First-principles data

We ran PET-OMat-S (machine-learned potential) on tetragonal MgAg₂GeS₄ in I-42m and found that its atomic volume is 22.9 Å^3/atom.
When monoclinic Ba₂ZnHgO₄ in P2/m is calculated with PET-OMat-S (machine-learned potential), the atomic volume is 24.2 Å^3/atom.
We ran PBEsol on Mn2Fe4CoNi5 in Pmm2 (-1% uniaxial strain along [010]) and found that its atomic volume is 10.5 Å^3/atom.
We ran rSCAN on cubic Cs₂TlBiCl₆ in Fm-3m and found that its atomic volume is 37.2 Å^3/atom.
When CdHgSe2 in P3m1 is calculated with LDA, the atomic volume is 27.3 Å^3/atom.
We ran r²SCAN on trigonal TiTa₂Mo₆ in P-31m and found that its atomic volume is 16.2 Å^3/atom.
When trigonal Ca₂YO₃ in P-3m1 is calculated with MACE-MPA-0 (machine-learned potential), the atomic volume is 14.6 Å^3/atom.
When cubic PrPd₂In in Fm-3m is calculated with OFR2, the atomic volume is 19.9 Å^3/atom.
When monoclinic Sr₂HfSnO₆ in C2/m is calculated with optB88-vdW, the atomic volume is 13.8 Å^3/atom.
We ran HSE06+D3 on β-TeO₂ in Pbca (biaxially strained by -1.5% in the (001) plane) and found that its atomic volume is 15.4 Å^3/atom. Measurements on unstrained TeO2 (Pbca) find a volume of 15.36 Å³/atom (diffraction).
We ran SevenNet-l3i5+D3(BJ) (machine-learned potential) on tetragonal perovskite SnTiO₃ and found that its atomic volume is 13.3 Å^3/atom.
When trigonal V₂C in P-3m1 is calculated with PBEsol, the atomic volume is 10.6 Å^3/atom. In the lab, V2C (Pbcn) shows a volume of 10.99 Å³/atom (diffraction).
When rhombohedral CuMn₂Co₃O₈ in R-3m is calculated with PBE+U, the atomic volume is 10.3 Å^3/atom.
When monoclinic Hf₃PtS₄Te₄ in P2/m is calculated with rev-vdW-DF2, the atomic volume is 25.7 Å^3/atom.
We ran LDA on NbAu6Zn in P4/mmm and found that its atomic volume is 16.5 Å^3/atom.
We ran MACE-MPA-0 (machine-learned potential) on hexagonal CrN in P6₃/mmc (uniaxial strain ε = -3% along [1-100]) and found that its atomic volume is 8.0 Å^3/atom. Experimentally, unstrained CrN (Fm-3m) has a volume of 8.92 Å³/atom (diffraction).
When NpF3 in P63/m is calculated with SevenNet-0+D3(BJ) (machine-learned potential), the atomic volume is 15.5 Å^3/atom.
We ran r²SCAN on orthorhombic Mg₂TiO₄ in Imma (biaxially strained by -0.8% in the (010) plane) and found that its atomic volume is 10.5 Å^3/atom.
When monoclinic Fr₄Mg₂Se₃S in Cm is calculated with PET-MAD-S 1.6 (machine-learned potential), the atomic volume is 37.8 Å^3/atom.
When tetragonal Pb₂ZrO₂Se₂ in I4/mmm is calculated with HSE06, the atomic volume is 20.4 Å^3/atom.
We ran PET-MAD-S 1.6 (machine-learned potential) on hexagonal Zr₅Ge₃ in P6₃/mcm (biaxially strained by +1% in the (0001) plane) and found that its atomic volume is 20.2 Å^3/atom.
When rhombohedral MgAl₂O₄ in R3m (uniaxial strain ε = -2.4% along [11-20]) is calculated with HSE06, the atomic volume is 9.3 Å^3/atom. In experiments on unstrained MgAl2O4 (Fd-3m), the volume is 9.42 Å³/atom (diffraction).
We ran HSE06 on monoclinic CuAgCdSiSe₂Te₂ in C2 and found that its atomic volume is 27.0 Å^3/atom.
When tetragonal Li₂MgSnTe₄ in I-4 is calculated with MACE-MPA-0 (machine-learned potential), the atomic volume is 33.5 Å^3/atom.